rhombohedral YLaSbP in R3m was studied in HSE06 hybrid DFT (remark: without LO-TO splitting), where its highest Γ-point phonon frequency equals 235 cm^-1.
When HgS (cinnabar, P3121) is measured, the transverse speed of sound is 1.27 km/s. When HgS (phase not stated) is measured, the Debye temperature is 152 K (calorimetric, extrapolated to 0 K). wurtzite HgS in P63mc was studied in vdW-DF-cx, where its isotropic shear modulus μ (Hill approximation) equals 9.19 GPa, its E_Hill equals 26.23 GPa, its E − E(P3221) equals 53.06 meV per atom, its shear sound speed (polycrystalline) equals 1.115 km/s and its θD from the mean sound velocity equals 127.1 K.
Within r2SCAN meta-GGA, tetragonal Ag5Nb in P4/mmm is found to have a computed energy band gap of 0.00 eV.
In experiments on BaMn2Ge2 (I4/mmm), the ordered moment is 3.6 μB (for Mn, 2 K, neutron diffraction). BaMn2Ge2 in I4/mmm (spins alternating (100) planes) was studied in PBEsol+SOC, where its DOS within ~0.4 eV of EF equals 0.665 states/eV per atom, its max. atomic spin moment ms equals 2.917 μB, its largest magnitude of the atomic orbital moment μL equals 0.007 μB and its energy difference ΔE with respect to the ferromagnetically initialised state equals 15.10 meV per Mn atom.
Within SCAN, Fe4Co3Ni in Pmmm is found to have an atomic volume of 11.2 Å^3/atom.
tetragonal GaAlCa2N2 in P4mm (at the lattice parameters of Ca2InGaN2) was studied in r2SCAN meta-GGA, where its mean NN distance equals 2.074 angstrom and its mean first-shell distance at the Al site equals 1.810 angstrom.
Within SevenNet-l3i5 (machine-learned potential), orthorhombic Pd2Ru3Sc6 in Immm is found to have an atomic volume of 18.7 Å^3/atom.
When MgTe (wurtzite, P63mc) at ambient pressure is measured, the density is 3.85 g/cm³. When MgTe (zincblende, F-43m) at ambient pressure is measured, a = 6.42 Å. MgTe in F-43m (at 4.5 GPa) was studied in HSE06 hybrid DFT, where its unit cell dimension a equals 6.250 angstrom, its mass density equals 4.134 g cm⁻³, its mean NN distance equals 2.706 angstrom, its shortest Te–X distance (X in the first shell) equals 2.706 angstrom, its maximum first-shell bond length around tellurium equals 2.706 angstrom and its (V − V0)/V0 equals -9.384 %.
Experiment gives Au2Al (phase not stated) a band gap of 0 eV (metallic, no gap). Within HSE06 hybrid DFT, MoSi2-type Au2Al in I4/mmm is found to have a computed energy band gap of 0.00 eV.
Within r2SCAN meta-GGA, tetragonal V2ZrN in P4/nmm (remark: without LO-TO splitting) is found to have a highest Γ-point phonon frequency of 520 cm^-1.
Within LAK, tetragonal Cu2Ni5V in I4/mmm (remark: doubtful: it includes the strain energy of another functional's geometry) is found to have a heat of formation of 0.00 eV atom⁻¹.
MgY2 in I4/mmm (+2.25% biaxial strain in the (100) plane, other dimensions held) was studied in r2SCAN meta-GGA, where its mean NN distance equals 3.329 angstrom, its shortest Y–X distance (X in the first shell) equals 3.329 angstrom and its maximum first-shell bond length around yttrium equals 3.929 angstrom.